Calculated properties

formula & space group & case & method & calculated E_g^dir [eV] & experiment \\
\hline
CdHg2Te3 & P3m1 & - & HSE06 & 0.309 & - \\
SrZn2F6 & P-31m & uniaxial ε_[1-100] = +2%, ε_⊥ = 0 & DD-RSH-CAM & 11.85 & - \\
defect stannite zinc selenogallate & - & - & HSE06 & 2.098 & band gap 2.32 eV (defective stannite, single crystal, 298 K, optical absorption) \\
CdZn7O8 & P3m1 & - & HSE06 & 1.692 & - \\
K2LiSb & F-43m & - & rev-vdW-DF2 & 1.053 & - \\
HfZr2PbO8 & I-42m & at 10 gigapascals & r²SCAN+rVV10 & 2.846 & - \\
In2S2Se & Imm2 & - & HSE06 & 1.295 & - \\
LiCd2GaTe4 & I-42m & - & DD-RSH-CAM & 2.325 & - \\
Cu2ScAlS4 & I-42m & - & PBE0 & 3.555 & - \\
magnesium ditelluride & Pnnm & - & TASK & 1.545 & - \\
K2NiF4-type Rb2MgF4 & I4/mmm & +1% uniaxial strain parallel to [100] & r²SCAN+D3(BJ) & 7.552 & - \\
Ca2AlTaO6 & R-3 & - & r2SCAN & 4.809 & - \\